First-principles data

Calculations on Ni2TeSe3S3 (P-31m) (superlattice with 2/2 periodicity) with HSE06 (remark: doubtful: it includes the strain energy of another functional's geometry) yield an energy of formation of 0.01 eV/atom. Calculations on SnGeO4 (Cmmm) (superlattice with 1/1 periodicity) with HSE06 yield a volume of 10.6 Å³/atom. Calculations on Cr4AlGa (P4/mmm) (1 + 1 superlattice) with r²SCAN+SOC (remark: doubtful) yield a net moment of 0.30 μB/atom. With optB86b-vdW, we obtain for BaAg2ZnGe (Imm2) a density of states within about 0.4 eV of the Fermi level of 0.376 states/eV per atom. With HSE06, we obtain for AgCuAl2Se2Te2 (C2) a mean distance from Al to its 4 nearest neighbours of 2.516 Å. Calculations on NiPdSi (P4/nmm) with PET-OMat-S (machine-learned potential) yield an energy of formation of -0.66 eV/atom. Calculations on Li3AgH4Se2S2 (P1) (superlattice with 1/1 periodicity) with PET-OMat-S (machine-learned potential) yield an elastic Debye temperature of 206.1 K. Calculations on La2CoNi (P-3m1) (1 + 1 superlattice) with MACE-MPA-0 (machine-learned potential) yield an energy of formation of -0.18 eV/atom. With r2SCAN, we obtain for Sc2BiSb (P3m1) (superlattice with 4/4 periodicity) a density of 6.557 g/cm³, a mean distance to the nearest neighbour of 2.973 Å, a lattice constant a of 4.214 Å, a lattice constant c of 27.71 Å, a mean distance from Sb to its 6 nearest neighbours of 2.966 Å and a mean distance from Bi to its 6 nearest neighbours of 3.007 Å. With SOGGA, we obtain for RhCo4 (I4/m) a net moment of 1.50 μB/atom. Calculations on Zr4S4Se3Te (P3m1) with r²SCAN+D3(BJ) yield an energy of formation of -1.65 eV/atom. Calculations on Hf4AgHgN2 (P-3m1) (superlattice with 2/2 periodicity) with r2SCAN yield a density of 13.36 g/cm³, a mean distance to the nearest neighbour of 2.429 Å, a lattice constant a of 3.244 Å, a lattice constant c of 28.66 Å, a mean distance from Hg to its 12 nearest neighbours of 3.136 Å and a mean distance from Ag to its 12 nearest neighbours of 3.119 Å. With HSE06, we obtain for wolframite-type manganese tungstate (remark: not the ground state) an energy of formation of -2.16 eV/atom. When it is measured, the formation enthalpy is -1305 kJ/mol (monoclinic, 298 K). Calculations on RuNiAu2 (P4mm) with PET-OMat-S (machine-learned potential) yield a bulk modulus of 168 GPa. Calculations on Ag4InGa (Amm2) (1 + 1 superlattice) with r2SCAN yield a density of 9.497 g/cm³, a mean distance to the nearest neighbour of 2.869 Å, a lattice constant a of 4.700 Å, a lattice constant b of 8.786 Å, a lattice constant c of 5.216 Å and a mean distance from In to its 12 nearest neighbours of 2.964 Å. With vdW-DF3-opt2, we obtain for delafossite PtCoO2 a volume of 10.3 Å³/atom. With HSE06, we obtain for NaSrHgBi (F-43m) an energy of formation of -0.67 eV/atom. Calculations on WMoAsPBr2 (P3m1) (superlattice with 1/1 periodicity) with mTASK yield a calculated band gap of 0.49 eV. With LDA, we obtain for TaNbIr6 (P-6m2) (superlattice with 1/1 periodicity) a density of states within about 0.4 eV of the Fermi level of 0.425 states/eV per atom. Calculations on CsScO2 (R-3m) with HSE06 yield a mean electron mass of 0.43 m_e. Calculations on orthorhombic palladium monogermanide with PET-OMat-S (machine-learned potential) yield a volume of 16.6 Å³/atom. Experiment gives PdGe (Pnma) a volume of 15.75 Å³/atom (diffraction). Calculations on Cs2LaScCd2S6 (C2/m) (superlattice with 1/1 periodicity) with AM05 (remark: doubtful: it includes the strain energy of another functional's geometry) yield an energy of formation of -1.51 eV/atom. With LDA, we obtain for Ba2MgCu3Sb2P2 (Pm) (superlattice with 2/2 periodicity) (remark: doubtful: it includes the strain energy of another functional's geometry) an energy of formation of -0.58 eV/atom. Calculations on Ti6CN2 (P-31m) with HLE17 (remark: doubtful) yield a net moment of 0.30 μB/atom.